monoclinic ordered PtS0.5Se1.5 (space group Pm), In at the Pt position (next to 2 S and 4 Se), In doping level: 12.5% by PBE+D3(BJ) -> lattice constant a 4.904 Å, lattice constant b 3.753 Å, lattice constant c 6.471 Å, mean distance from the doped site to its 6 nearest neighbours 2.671 Å, change in volume per atom 3.450 %
trigonal Zn3Cd2MgO6 (space group P3m1) by LDA -> lattice constant a 3.290 Å, lattice constant c 16.33 Å
hexagonal ZrBe5 (space group P6/mmm) by r2SCAN -> lattice constant a 4.563 Å, lattice constant c 3.461 Å; vs measured: a = 4.564, c = 3.485 Å (CaCu5 type)
monoclinic GaSc4YN6 (space group P2/m) by PBEsol -> lattice constant a 5.522 Å, lattice constant b 3.187 Å, lattice constant c 7.842 Å, β of the conventional cell 91.05 °
delafossite AlCuO2 (space group R-3m) by r2SCAN -> lattice constant a 2.843 Å, lattice constant c 16.97 Å; vs measured: a = 2.86 Å (delafossite, X-ray diffraction)
tetragonal MnMgTe2 (space group P-4m2), Ag at the Mn position, 1/8 substitution by PBE -> lattice constant a 4.515 Å, lattice constant c 6.417 Å, mean distance from the doped site to its 4 nearest neighbours 2.807 Å, change in volume per atom 0.165 %
alpha-quartz GeO2 (space group P3_121) by PBEsol -> lattice constant a 4.988 Å, lattice constant c 5.691 Å, density 4.251 g/cm³, mean distance to the nearest neighbour 1.752 Å, shortest distance between two atoms 1.752 Å; vs measured: a = 4.987, c = 5.652 Å (alpha-quartz type, 300 K, diffraction), density = 4.23 g/cm³ (hexagonal, 298 K)
SiO2 (space group P1) by PBEsol -> lattice constant a 4.938 Å, lattice constant b 7.112 Å, lattice constant c 7.118 Å